Pd2Au3 in No. 12 | PET-OMat-S (machine-learned potential) (remark: without LO-TO splitting) | highest phonon wavenumber at q = 0 (without LO–TO splitting) 167 cm^-1
copper indium selenide in No. 160 | PET-MAD-S 1.6 (machine-learned potential) (remark: without LO-TO splitting) | highest phonon wavenumber at q = 0 (without LO–TO splitting) 238 cm^-1; vs expt.: CuInSe2 (I-42d): highest zone-centre phonon 212 cm⁻¹ (unpolarised far-infrared reflectivity)